Formula, Symmetry, System, Functional, Remark, Result, experimental value
Al₃GaP₂As₂, P3m1, "neutral Al on the P site (Al_P) (next to 4 Al), 32-atom host supercell", r²SCAN+D4, -, computed widest gap near the Fermi level 0.652 eV; computed gap between filled and empty levels 0.000 eV, -
La2SiO5, P21/c, "Y substituting for La (8-fold site), 1 in 8", BLYP, -, computed widest gap near the Fermi level 4.614 eV; computed gap between filled and empty levels 4.614 eV, "La2SiO5 (P21/c): optical gap = 4.94 eV (undoped, indirect-allowed Tauc plot, diffuse reflectance)"
chalcopyrite cadmium silicon arsenide, -, -, r²SCAN+rVV10, -, computed widest gap near the Fermi level 1.147 eV; computed gap between filled and empty levels 1.147 eV, band gap = 1.55 eV
AgIn2Te3I, P1, "neutral Te vacancy (next to 3 In), 28-atom cell", DFT-HSE06, -, computed widest gap near the Fermi level 0.524 eV; computed gap between filled and empty levels 0.296 eV, -
Pb₆MgS₇, P1̄, "Te-on-S substitution (Te_S) (site 4 of 4), substitution level 1/14", HISS, -, computed widest gap near the Fermi level 1.435 eV; computed gap between filled and empty levels 1.435 eV, -
ZnN₆, C2, "C-on-N substitution (C_N) (site 6 of 8), 2.08% C substitution", DFT-r2SCAN, -, computed widest gap near the Fermi level 2.446 eV; computed gap between filled and empty levels 1.446 eV, -
GaNbF₆, P312, "neutral O in an interstitial position (Oᵢ), 24-atom host supercell", HISS, -, computed widest gap near the Fermi level 3.993 eV; computed gap between filled and empty levels 3.993 eV, -
ZnMgO₂, C222, "neutral Mg vacancy (V_Mg) (site 2 of 2), 24-atom host supercell", DFT-HSE06, -, computed widest gap near the Fermi level 1.554 eV; computed gap between filled and empty levels 1.405 eV; net spin moment of the cell 2 μB; largest spin moment on one atom 0.478 μB, "Mg0.5Zn0.5O (alloy): band gap = 4.5 eV (film, metastable solid solution)"
IrPS₃Se, P1̄, "As-on-Se substitution (As_Se), substitution level 1/6", HSE06+D3(BJ), -, computed widest gap near the Fermi level 1.716 eV; computed gap between filled and empty levels 0.000 eV, -
Al₃Ga₂N₅, I4̄m2, "Pb-on-Al substitution (Pb_Al) (site 1 of 2), substitution level 1/15", DFT-HSE06, -, computed widest gap near the Fermi level 2.291 eV; computed gap between filled and empty levels 0.845 eV; net spin moment of the cell 1 μB; largest spin moment on one atom 0.155 μB, "Al3Ga2N5 (alloy, P63mc): band gap = 5.0 eV (film, 10 K, band-edge photoluminescence peak)"
lithium arsenide (Li₃As), P6₃/mmc, -, DFT-HSE06, -, computed widest gap near the Fermi level 1.194 eV; computed gap between filled and empty levels 1.194 eV, -
Al₂Ga₄P₃Sb₃, Cm, -, DFT-HSE06, -, computed widest gap near the Fermi level 1.237 eV; computed gap between filled and empty levels 1.237 eV, -
silica (SiO₂), Ibam, -, DD-r²SCANH, -, computed widest gap near the Fermi level 10.24 eV; computed gap between filled and empty levels 10.24 eV, "SiO2 (quartz, P3121): band gap = 9.3 eV (single crystal, 298 K, indirect)"
InHg₂AgS₄, I4̄2m, "Zn-on-Hg substitution (Zn_Hg), substitution level 1/8", r²SCAN0, -, computed widest gap near the Fermi level 1.821 eV; computed gap between filled and empty levels 1.821 eV, -
AlBi₂LaO₆, R3, -, DFT-HSE06, -, computed widest gap near the Fermi level 3.954 eV; computed gap between filled and empty levels 3.954 eV, -
SiSe2, P21/c, "Cl substituting for Se (site 3 of 4), 1 in 32", HSE06+D3, doubtful: the cell isn't fully relaxed, computed widest gap near the Fermi level 1.703 eV; computed gap between filled and empty levels 1.703 eV; net spin moment of the cell 1 μB; largest spin moment on one atom 0.246 μB, undoped SiSe2 (phase not stated): band gap = 2.4 eV
magnesium orthosilicate (Mg₂SiO₄), Cmc2₁, "Ga-on-Si substitution (Ga_Si), substitution level 1/6", DD-RSH-CAM, -, computed widest gap near the Fermi level 5.781 eV; net spin moment of the cell 1 μB; largest spin moment on one atom 0.417 μB, "undoped Mg2SiO4 (forsterite, Pnma): band gap = 8.7 eV (300 K, normal-incidence specular reflectance)"
Cd6SSe2Te3, P-4m2, -, DFT (LDA), -, computed widest gap near the Fermi level 0.238 eV; computed gap between filled and empty levels 0.238 eV, -
CsLiCl2, P4/nmm, "Se substituting for Cl (6-fold site), 1 in 16", DFT-HSE06, -, computed widest gap near the Fermi level 3.978 eV; computed gap between filled and empty levels 0.688 eV; net spin moment of the cell 1 μB; largest spin moment on one atom 0.527 μB, -
MnGdCsSe₃, Cmcm, "neutral Se vacancy (V_Se) (next to 2 Mn), 36-atom host supercell", DFT-PBEsol, not the ground state, computed widest gap near the Fermi level 0.255 eV; computed gap between filled and empty levels 0.000 eV, -
M-type yttrium tantalate, -, "Sc-on-Ta substitution (Sc_Ta), substitution level 1/4", GW (G0W0@r²SCAN), -, computed widest gap near the Fermi level 4.128 eV; computed gap between filled and empty levels 1.436 eV, undoped YTaO4 (C2/c): band gap = 5.0 eV (transmittance)
AlBiAg₂S₄, Pmn2₁, "Hg-on-Ag substitution (Hg_Ag), substitution level 1/8", DFT-HSE06, -, computed widest gap near the Fermi level 1.381 eV; computed gap between filled and empty levels 0.000 eV, -
HgCd₂S₂Se, I4̄m2, "Te-on-S substitution (Te_S), substitution level 1/10", r²SCAN0, -, computed widest gap near the Fermi level 2.168 eV; computed gap between filled and empty levels 2.168 eV, -
CuPN₂, I4̄2d, "Nb-on-Cu substitution (Nb_Cu), substitution level 1/10", DD-r²SCANH, -, computed widest gap near the Fermi level 1.134 eV; computed gap between filled and empty levels 1.121 eV; net spin moment of the cell 4 μB; largest spin moment on one atom 1.775 μB, -
LiMnO2, Fddd, "neutral O vacancy, 32-atom cell", DFT-HSE06, -, computed widest gap near the Fermi level 2.437 eV; computed gap between filled and empty levels 2.437 eV; net spin moment of the cell 0.000 μB; largest spin moment on one atom 3.927 μB, -
beta-CuCNS, R3m, "In-on-Cu substitution (In_Cu), substitution level 1/8", AM05, -, computed widest gap near the Fermi level 2.407 eV; computed gap between filled and empty levels 2.407 eV, "undoped CuCNS (beta, hexagonal (rhombohedral), R3m): band gap = 3.6 eV (powder, UV-visible absorption)"
Al₂HgS₄, I4̄, "neutral Hg on the S site (Hg_S), 35-atom host supercell", DFT-r2SCAN, -, computed widest gap near the Fermi level 1.583 eV; computed gap between filled and empty levels 0.430 eV, -
Ga₂S₂Te, I4₁md, "Sn-on-Te substitution (Sn_Te), substitution level 1/6", DFT (LDA), -, computed widest gap near the Fermi level 0.794 eV; computed gap between filled and empty levels 0.474 eV, -
rutile GeO2, P42/mnm, "Sn substituting for Ge, 1 in 16", r²SCAN0, -, computed widest gap near the Fermi level 4.851 eV; computed gap between filled and empty levels 4.851 eV, "undoped GeO2 (rutile, P42/mnm): band gap = 4.68 eV (10 K, optical absorption)"
Al₃Ga₅N₈, R3m, -, r²SCAN+SOC, -, computed widest gap near the Fermi level 2.631 eV; computed gap between filled and empty levels 2.631 eV, -
BaHgSnS4, Ama2, "neutral Hg vacancy, 28-atom cell", DFT-HSE06, -, computed widest gap near the Fermi level 1.963 eV; computed gap between filled and empty levels 0.041 eV; net spin moment of the cell 2 μB; largest spin moment on one atom 0.394 μB, undoped BaHgSnS4 (Ama2): band gap = 2.77 eV (powder)
TiBi₂CaO₆, R3, -, M06-2X, -, computed widest gap near the Fermi level 7.132 eV; computed gap between filled and empty levels 7.132 eV, -